[r2SCAN+rVV10, from the optical spectrum] ordered Hf₁.₅Ti₀.₅CCl₂ (P3m1): plasma energy of the free electrons = 2.54 eV
[r2SCAN+rVV10, averaged at 300 K] rock-salt BaSe (Fm3̄m): mean hole mass = 0.78 mₑ
[time-dependent r2SCAN] ThUOs₄ (F4̄3m): main peak of electron energy loss by TDDFT = 31.5 eV
[vdW-DF2] BrCl (Cmcm): volume = 31.7 Å³ per atom
[r2SCAN meta-GGA] KAlTiO₄ (Pna2₁): volume = 16.0 Å³ per atom
[r2SCAN meta-GGA] Mo2ReTc (Ama2): calculated band gap = 0.00 eV
[r2SCAN meta-GGA] ScTiPt₂ (Fm3̄m): density = 11.99 g/cm³, energy above competing phases = 138 meV/atom, cohesive energy = 6.04 eV/atom, states at Fermi level = 1.01 per eV per atom
[r2SCAN+rVV10] Ba₂Si (Pnma): formation energy = -0.47 eV per atom; vs measured: formation enthalpy -107 kJ/mol (powder, Knudsen effusion vapour pressures)
[r2SCAN, for the best-conducting or the mean polarisation] SrBi3 (I4/mmm), wavelength: 555, thickness: 10: energy of the lowest plasmon for the best-conducting or the mean polarisation = 12.90 eV
[r2SCAN meta-GGA] Y₂RuIn (P4/mmm): mean ε2 of the transitions between bands from 800 to 2500 nm = 24.2, mean absorption of a small sphere in water from 700 to 1350 nm = 5.7 μm² per μm³, mean absorption of a small sphere in water from 400 to 700 nm = 15.4 μm² per μm³
[r2SCAN+rVV10] BiTe₂Br₄ (P1̄): density = 5.29 g/cm³, energy above competing phases = 18 meV/atom, cohesive energy = 2.45 eV/atom
[r2SCAN meta-GGA] Mg2Au2Sn (P-3m1): volume = 21.1 Å³ per atom